| formula | space group | system | theory | remark | result | observed |
|---|---|---|---|---|---|---|
| ordered In$_{0.5}$Ga$_{0.5}$As | Pmm2 | point defect $\mathrm{P_{As}}$ (next to 3 Ga and 1 In), 1 of 12 replaced | HSE06 | - | calculated widest gap near the Fermi level 0.706 eV; calculated gap between filled and empty levels 0.706 eV | In0.5Ga0.5As (alloy, F-43m): band gap = 0.72 eV (polycrystal, 300 K, direct, n = 5e16 to 2.5e18 cm-3, photoconductivity) |
| NbPd$_2$ | - | slab model of the (010) surface, thickness ≈ 10 Å, Ni substituted for the outermost Pd | PBEsol | - | density of states within about 0.2 eV of the Fermi level 1.042 states/eV per atom | - |
| (1 1 0)-oriented Ge$_3$C$_2$ surface | Imm2 | film thickness 4.9 Å | r2SCAN | - | density of states within about 0.2 eV of the Fermi level 0.237 states/eV per atom | - |
| ordered Mg$_{0.5}$Zn$_{0.5}$O | Pmma | - | GW (G0W0@r2SCAN) | - | calculated smallest direct gap 5.162 eV | Mg0.5Zn0.5O (alloy, P63mc): band gap = 4.5 eV (film) |
| Hf$_6$NbC$_4$N$_3$ | Cm | neutral point defect $\mathrm{V_{Hf}}$ (site 5 of 6), 42 atoms/cell | r2SCAN | - | mean outward shift of the defect site's first shell of neighbours 0.137 Å | - |
| Zr6CuAs2 | - | (10-10) film, about 13 Å thick (on the ordered crystal's own axes), with Nb for the outermost Zr | r2SCAN | - | magnetic moment 0.21 μB per atom | - |
| Li2GeZrSe4 | P2/m | - | r2SCAN+rVV10 | - | formation energy -1.18 eV per atom | - |
| (1 0 0)-oriented CaPt$_3$Si surface | I4mm | film thickness 8.0 Å | HSE03 | doubtful | density of states within about 0.2 eV of the Fermi level 0.340 states/eV per atom | - |
| CaYAuGe | F$\bar{4}$3m | - | AM05 | - | density of states within about 0.4 eV of the Fermi level 0.363 states/eV per atom | - |
| Bi$_2$Se$_3$ | R$\bar{3}$c | neutral point defect $\mathrm{Se_{i}}$, 30 atoms/cell | PBEsol | - | largest shift of a host atom 1.228 Å | - |
| WC-type NbN | P-6m2 | Ru substituting for Nb, 1 in 18 | r2SCAN | - | lattice constant a 2.953 Å; lattice constant c 2.866 Å; mean distance from the doped site to its 6 nearest neighbours 2.317 Å; change in volume per atom -0.151 % | - |
| (10$\bar{1}$0)-oriented Mn$_3$Sn surface | P6$_3$/mmc | film thickness 4.6 Å | PBEsol | doubtful | density of states within about 0.2 eV of the Fermi level 0.842 states/eV per atom; spin polarisation near the Fermi level -45.64 %; largest spin moment on one atom 2.725 μB | - |